Q: What does PET-OMat-S (machine-learned potential) give for ErLaLi2Si2 (P-3m1) (remark: without LO-TO splitting)?
A: The ω_max(Γ) is 454 cm-1.

Q: What does DFT-r2SCAN give for BaMoO6P (P-31c)?
A: The formation enthalpy is -2.47 eV atom⁻¹.

Task: estimate the SCAN result for BiLaPd6 (P4/mmm).
Answer: DOS within ~0.2 eV of E_F 0.296 states/eV per atom

Task: estimate the OFR2 result for Fe3Ta2Zr (P4/mmm).
Answer: atomic volume 14.5 Å^3/atom

Q: What does r²SCAN+D3(BJ)-ATM give for C4H12F4O2Se2Sn2 (P-1) (at 0.5 GPa)?
A: The conduction-band effective mass is 1.49 mₑ.

Task: estimate the r²SCAN+D3(BJ)-ATM result for CuPtRhTi (Pmmm).
Answer: atomic volume 13.7 Å^3/atom

Q: What does HISS give for La2N3OTa (Immm)?
A: The calculated bandgap is 1.80 eV.

Task: estimate the DFT-PBEsol result for BiLaO6Zn2 (R-3).
Answer: G_VRH 45.67 GPa, aggregate Young's modulus Y (VRH) 122.7 GPa, C11 220.4 GPa, C12 108.0 GPa and C13 88.22 GPa

Q: What does DFT-PBEsol give for Cs2TaOBr5 (I4mm)?
A: The calculated bandgap is 1.84 eV.

Q: What does DFT-r2SCAN give for Bi2RuAlO6 (R-3m)?
A: The atomic volume is 12.0 Å^3/atom.

Task: estimate the AM05 result for NbO (Pm-3m) (shear strain of +6.75% between the [001] and [110] directions).
Answer: calculated bandgap 0.00 eV
Experiment gives unstrained NbO (NaCl type, Pm-3m) a band gap of 0 eV (a metal, no gap).

Task: estimate the HLE17 result for Al4CoMgO8 (F-43m).
Answer: net magnetization 0.21 μB/atom

Q: What does DFT (LDA) give for C2LiSe2 (C2/m)?
A: The formation enthalpy is 0.18 eV atom⁻¹.

Q: What does DFT-PBEsol give for As2Ni2Yb (I4/mmm) (ε_biax = +1% in the (100) plane)?
A: The atomic volume is 15.7 Å^3/atom.

Task: estimate the r²SCAN+rVV10 result for T-phase BiFeO3.
Answer: atomic volume 12.9 Å^3/atom
Measurements on BiFeO3 (R3c) find a volume of 12.47 Å³/atom (295 K, diffraction).

Task: estimate the DFT-HSE06 result for ZB InP (shear strain of +4.5% between the [001] and [110] directions).
Answer: calculated minimum direct band gap 1.226 eV, hole effective mass (harmonic mean over directions) 0.195 mₑ, strain energy per atom 7.420 meV atom⁻¹ and shearing stress 2.133 GPa
As measured, unstrained InP (F-43m) has a band gap of 1.34 eV (298 K) and a hole mass of 0.56 m_e (300 K).

Task: estimate the DFT-HSE06 result for Pb3CdS4 (Pmm2).
Answer: calculated minimum direct band gap 0.898 eV

Q: What does LDA+U give for C10H6Cl2CuI4N2 (P-1)?
A: The largest on-site spin moment is 0.529 Bohr magnetons.

Task: estimate the DFT-HSE06 result for monoclinic CaGe2O5 (ε_biax = -1.2% in the (100) plane).
Answer: calculated bandgap 4.83 eV

Q: What does N12-SX give for ordered Mg0.75Cd0.25O (Cmmm) (remark: doubtful)?
A: The hole effective mass (harmonic mean over directions) is 0.987 mₑ.

Task: estimate the SevenNet-0 (machine-learned potential) result for Mo2NiPt (Pmm2).
Answer: atomic volume 14.5 Å^3/atom

Q: What does DFT-PBE give for ErZr4Fe5Sn5 (R3m)?
A: The atomic volume is 20.8 Å^3/atom.

Task: estimate the DFT-HSE06 result for Pb3S6SnZn2 (P3m1) (remark: doubtful: it relaxed to a cell whose proportions differ from the given one's by over 8%).
Answer: calculated minimum direct band gap 0.786 eV

Q: What does DFT-PBEsol give for Al3CoCu2LiScTi (Pm)?
A: The bulk modulus is 105 GPa.

Task: estimate the DFT-PBEsol result for CoRhSe4V (Cm).
Answer: net magnetization 0.10 μB/atom

Q: What does DFT-HSE06 give for Co4NiPt2Rh (P4/mmm)?
A: The DOS within ~0.2 eV of E_F is 0.284 states/eV per atom, the spin polarization P close to the Fermi level is -22.77 % and the largest on-site spin moment is 2.300 Bohr magnetons.

Q: What does DFT-r2SCAN give for BaCuSe3Sn (P21/m)?
A: The calculated bandgap is 0.00 eV.

Task: estimate the DFT-r2SCAN result for Nb2Ti3V4 (P-3m1) (+2% biaxial strain in (0001), no Poisson relaxation).
Answer: mean NN distance 2.361 angstrom, shortest V–X distance (X in the first shell) 2.133 angstrom and maximum first-shell bond length around vanadium 2.880 angstrom

Task: estimate the revTPSS result for O10Sr4Zr3 (I4/mmm).
Answer: calculated minimum direct band gap 3.572 eV

Task: estimate the SCAN+rVV10 result for Ag2SiTe3 (Imm2) (+1.5% [100] uniaxial strain).
Answer: atomic volume 29.6 Å^3/atom

Q: What does DFT-PBEsol give for FeCo3Pd3 (Imm2)?
A: The maximum first-shell bond length around cobalt is 2.874 angstrom.

Q: What does PET-OMAD-S (machine-learned potential) give for Al6GaP6Sb (R3m)?
A: The C44 is 33.76 GPa, the ν_H is 0.289, the Vickers hardness H_V from an empirical formula is 5.656 GPa, the speed of sound (longitudinal, polycrystalline) is 6.511 km s⁻¹, the polycrystalline shear wave velocity is 3.545 km s⁻¹ and the Debye temperature (elastic) is 423.7 K.